Computed values

At the HSE06+D3(BJ) level, AlB3N4 (R3m) shows a calculated E_gap of 4.23 eV.
According to DFT (PBE), NbTa (Pm-3m) has a volumetric mass density of 12.48 g/cm³, a mean distance to the closest neighbouring atom of 2.871 Å, a unit cell dimension a of 3.316 Å and an average distance from the Ta site to its 8 nearest neighbors of 2.871 Å.
According to DFT (PBE), CuCoAl (Pmmm) has a bulk modulus B0 of 123 GPa.
At the DFT (PBE) level, aluminum tantalate (I-4m2) (-3% biaxial strain parallel to (001)) (remark: without LO-TO splitting) shows a highest optical phonon frequency at Γ of 793 1/cm.
According to DFT-LDA, ordered W0.5Mo0.5S2 (P-3m1) has a calculated E_gap of 0.74 eV. Measurements on W0.5Mo0.5S2 (alloy, P63/mmc) find a band gap of 1.4 eV (photoluminescence at ambient conditions).
At the DFT (PBEsol) level, antiperovskite Fe3GaC (moments aligned ferromagnetically) (remark: doubtful: it includes the strain energy of another functional's geometry) shows an E_form of -0.11 eV atom⁻¹.
At the DFT (PBEsol) level, Ga2Al2N3As (Pm) shows a shortest center-to-vertex distance in the Al coordination polyhedron of 1.846 Å and a d_max from Al to its first coordination shell of 2.010 Å.
At the DFT (PBEsol) level, ordered Ge0.0625Si0.9375 (P3m1) (+3.6% shear deformation between [0001] and [11-20]) shows a mean distance to the closest neighbouring atom of 2.347 Å, a shortest center-to-vertex distance in the Ge coordination polyhedron of 2.362 Å and a d_max from Ge to its first coordination shell of 2.408 Å.
At the HSE06@PBE level, Zr2N2O (I4/mmm) (pressure: 4.5 GPa) shows a calculated minimum vertical band gap of 3.355 eV.
According to DFT (PBE), Fe8Ni4P5 (I4/m) has a total magnetic moment per atom of 0.55 μ_B/atom.
According to DFT (PBE), InAl2AsSb2 (I-4m2) has a calculated minimum vertical band gap of 0.478 eV.
According to PET-OMAD-S (machine-learned potential), tetragonal germanium dioxide (-1.2% uniaxial strain parallel to [001]) (remark: without LO-TO splitting) has a highest optical phonon frequency at Γ of 813 1/cm. When unstrained GeO2 (rutile, P42/mnm) is measured, the highest zone-centre phonon is 870 cm⁻¹ (single crystal, B2g, Raman).
At the DFT (PBEsol) level, D019 Ti3Ga (+1.5% shear deformation between [11-20] and [0001]) shows a mean distance to the closest neighbouring atom of 2.756 Å, a shortest center-to-vertex distance in the Ti coordination polyhedron of 2.747 Å and a d_max from Ti to its first coordination shell of 2.867 Å.
At the hybrid DFT (HSE06) level, ordered Ge0.75Sn0.25O2 (C2/m) shows a calculated E_gap of 3.15 eV.
According to DFT (PBEsol), rutile tin dioxide (+1% biaxial strain parallel to (001)) has a calculated E_gap of 1.04 eV. In the lab, unstrained SnO2 (rutile, P42/mnm) shows a band gap of 3.5 eV.
According to AM05, ordered W0.5Mo0.5N (P3m1) has an elastic constant C33 of 681.4 GPa and an elastic constant C44 of 47.03 GPa.
According to DFT-LDA, strontium chloride (P42/mnm) (remark: doubtful: it includes the strain energy of another functional's geometry) has an energy relative to the Pnnm phase of 3.78 meV per atom.
According to DFT (PBE), MgCdSn2Se4 (Cmmm) (-0.8% uniaxial strain parallel to [001]) has a volume per atom of 25.1 Å³/atom.
According to mBJ, Mg4ZnCdO6 (Pm) (-1% biaxial strain parallel to (001)) has a hole conductivity effective mass (directional harmonic mean) of 1.652 m₀.
According to SevenNet-l3i5 (machine-learned potential), WFe2B3 (Amm2) (remark: without LO-TO splitting) has a highest optical phonon frequency at Γ of 708 1/cm.
According to DFT (r2SCAN), Fe2Ga2SiO8 (C2/m) has a maximum spin magnetic moment on a single atom of 4.150 Bohr magnetons.
According to DFT (PBEsol), K2O6BrCl (R3m) (+3.6% uniaxial strain parallel to [1-100]) has a volume per atom of 17.0 Å³/atom.
According to DFT (PBEsol), YSc3AlInP6 (Pmm2) has a density of electronic states g(E) within roughly 0.4 eV on either side of the Fermi level of 0.183 states/eV per atom.
At the PET-MAD-S 1.6 (machine-learned potential) level, In2GaTe2Se (Immm) (+1.5% uniaxial strain parallel to [010]) shows a volume per atom of 27.3 Å³/atom.